BaMnGe (space group No. 129), (100) biaxial strain, ε = -3% by PET-OMat-S (machine-learned potential) -> cell volume per atom 27.9 A^3/atom [measured: unstrained BaMnGe (P4/nmm): volume = 26.93 Å³/atom (diffraction)]
Sr2ZrPbO6 (space group No. 146) by DFT-HSE06 -> calculated band-gap energy 3.89 eV
AlAgCu4 (space group No. 216) by PET-OMAD-S (machine-learned potential) -> bulk elastic modulus 132 GPa
VPb2I6 (space group C2/m) by DFT (LDA) -> heat of formation -0.88 eV per atom
Ag2ScGaSe4 (space group No. 82) by DFT-HSE06 -> calculated band-gap energy 2.41 eV
Cu2HgSiSe2S2 (space group No. 42) by PBEsol+SOC (remark: doubtful: it includes the strain energy of another functional's geometry) -> heat of formation -0.35 eV per atom
YZrSb (space group No. 129) by r2SCAN+SOC -> N(E) within ~0.2 eV of EF 0.860 states/eV per atom
Bi2O2S (space group No. 58), +1% [001] uniaxial strain by DFT-HSE06 -> calculated minimum direct energy gap 2.054 eV
LaLuZrGa2 (space group No. 119), pressure: 2 GPa by DFT-PBEsol -> N(E) within ~0.2 eV of EF 1.006 states/eV per atom
Pd2In3 (space group P-3m1), +2% uniaxial strain along [11-20], other dimensions held by TASK -> N(E) within ~0.2 eV of EF 0.269 states/eV per atom
hcp Ba (space group No. 194) by DFT-PBEsol -> bulk elastic modulus 8 GPa [measured: Ba (Im-3m): bulk modulus = 10 GPa]
Mn2Nb5 (space group R-3m) by DFT-PBEsol -> lowest zone-center optical phonon frequency (negative if imaginary) 143.5 cm⁻¹
CsBe4P3 (space group P4/mmm), +2% uniaxial strain along [100] by DFT-HSE06 -> calculated band-gap energy 1.42 eV
HfTaC2 (space group No. 123) by DFT (LDA) -> heat of formation -0.92 eV per atom
KRbNa2ZrS3Se (space group No. 8) by vdW-DF3-opt1 (remark: doubtful: the cells may differ in a second way, such as a distortion that only some of them made, so their differences needn't come from the stated change) -> cell volume per atom 34.4 A^3/atom
Cd6S3SeTe2 (space group No. 156) by DFT-PBEsol -> isotropic shear modulus μ (Hill approximation) 15.07 GPa, Hill-averaged Young's modulus 41.13 GPa, elastic modulus C11 71.70 GPa, elastic modulus C12 42.75 GPa, elastic modulus C13 36.01 GPa, elastic modulus C33 82.07 GPa
TaRhAuMn (space group No. 119) by MN15-L -> net magnetic moment μ 0.00 μB/atom
CsAgH2I4 (space group I422) by DFT-HSE06 -> lowest zone-center optical phonon frequency (negative if imaginary) -69.84 cm⁻¹
InGaAlP3 (space group No. 186) by DFT-PBEsol (remark: doubtful) -> electron effective mass 0.13 m0
ordered CdS0.25Te0.75 (space group No. 160) by PET-OMAD-S (machine-learned potential) -> heat of formation -0.41 eV per atom
Li2AgSbS4 (space group No. 121) by DFT-PBEsol (remark: doubtful) -> directional harmonic mean hole mass ⟨1/mh*⟩⁻¹ 0.649 m0
Mg3Y2La (space group No. 123) by DFT-HSE06 -> bulk elastic modulus 39 GPa
AgGaSnSe4 (space group No. 82) by DFT-r2SCAN -> calculated minimum direct energy gap 1.350 eV
AuGaSn (space group No. 216) by DFT-PBEsol -> elastic modulus C44 12.58 GPa, intraband plasma frequency ωp (isotropic average) 6.956 eV, directionally averaged resistivity–mean free path product 11.57 10⁻¹⁶ Ω m², Poisson's ratio νH in the Hill approximation 0.424, polycrystalline longitudinal elastic wave velocity vl 3.168 km s⁻¹, polycrystalline shear wave velocity 1.153 km s⁻¹